First-principles data

Compound & Symmetry & Theory & Volume per atom [Å^3/atom] & expt. \\
\hline
cubic perovskite KNbO3 & - & PBE & 13.0 & KNbO3 (P4mm): volume = 12.98 Å³/atom (diffraction) \\
CsCl-type CuZr & - & PET-OMat-S (machine-learned potential) & 17.4 & - \\
Cs2AgInCl6 double perovskite & - & PBEsol & 28.0 & volume = 28.68 Å³/atom (213 K, diffraction) \\
Cd4Te3Se & No. 215 & PBEsol & 32.7 & - \\
delta-Ni2Al3 & - & PET-OMat-S (machine-learned potential) & 13.8 & - \\
SrPtSi & P213 & PBEsol & 22.7 & - \\
Sr3AlN3 & P63/m & PET-OMat-S (machine-learned potential) & 19.6 & - \\
Cu2O & Pn-3m & rigid-ion Morse (force field) & 13.0 & volume = 12.97 Å³/atom (diffraction) \\
CoNi2Al3 & No. 65 & PET-OMat-S (machine-learned potential) & 11.9 & - \\
Ti4CN3 & R-3m & PET-OMat-S (machine-learned potential) & 9.8 & - \\
ZrCuSiP & No. 129 & MACE-MPA-0 (machine-learned potential) & 15.3 & - \\
MoO3 & No. 129 & PBEsol & 14.0 & MoO3 (Pnma): volume = 12.68 Å³/atom (diffraction) \\